According to SCAN, strontium aluminum niobium oxide (Sr2AlNbO6) (space group I4/m) (remark: doubtful) has an enthalpy of formation of -3.39 eV per atom.
According to DFT-PBEsol, the La-Ni-Sn compound LaNi2Sn (space group R-3m) (remark: doubtful) has an ωp ∥ c of 3.634 eV.
At the DFT-HSE06 level, LaLuZrGa2 (space group I-4m2) (at 8 GPa) shows a min. optical phonon freq. at Γ (imag. as negative) of 90.03 1/cm.
At the TM level, MnRuP4 (space group P2/m) shows a density of states N(E) averaged over approximately EF ± 0.2 eV of 0.299 states/eV per atom, a spin polarization around the Fermi energy of -99.29 % and a highest spin moment of any atom of 1.088 μ_B.
According to DFT-PBEsol, the Ca-Co-Cu compound Ca2Co3Cu (space group R-3m) (on the lattice of Ca2Co3Au) has a magnetic moment of 0.58 μB/atom.
Measurements on PtAl (P213) find a band gap of 0 eV (a metal, no gap). At the BEEF-vdW level, B2 PtAl shows a theoretical band gap Eg of 0.00 eV.
According to PET-MAD-S 1.6 (machine-learned potential), Mg6ZnO7 (space group R-3m) has an elastic modulus C44 of 105.8 GPa, a νH of 0.204, a longitudinal acoustic velocity (polycrystalline average) of 8.883 km/s, a transverse elastic wave velocity in the polycrystal of 5.417 km/s and an elastic-constant Debye temperature TD of 845.3 K.
Measurements on unstrained Sr2PbO4 (orthorhombic Pbam) find a band gap of 1.75 eV (powder, 300 K, UV-Vis diffuse reflectance). At the AM05 level, Sr2PbO4 (space group I4/mmm) (on the lattice of Sr2GeO4) shows a theoretical band gap Eg of 2.08 eV.
At the DFT-HSE06 level, the Nb-Pt-Ni compound NbPt2Ni (space group I-4m2) shows a density of states N(E) averaged over approximately EF ± 0.2 eV of 0.333 states/eV per atom and a Fermi velocity averaged over the Fermi surface of 5.715 10⁵ m/s.
At the DFT-r2SCAN level, the Nb-Pd-Al compound NbPdAl (space group P63/mmc) (on the lattice of NbPdGa) shows a phonon-limited in-plane resistivity ρab at 300 K of 77.09 μΩ·cm, an e-ph resistivity at 300 K (I ∥ c) of 28.82 μΩ·cm, an electron-phonon coupling constant λ of 0.954 and a conduction-electron mean free path at 300 K of 2.283 nm.
According to DFT-r2SCAN, copper hafnium nitride (CuHfN2) (space group P3m1) has a density of states N(E) averaged over approximately EF ± 0.2 eV of 0.877 states/eV per atom and a Fermi velocity averaged over the Fermi surface of 2.504 10⁵ m/s.
At the DFT-HSE06 level, ordered MgScMo0.5W0.5O4 (space group C2/m) (remark: not the ground state; doubtful: the cell and its end members may not have kept one structure) shows a MgScMoO4–MgScWO4 mixing energy (Imma endmembers as reference) of -132.1 meV per atom.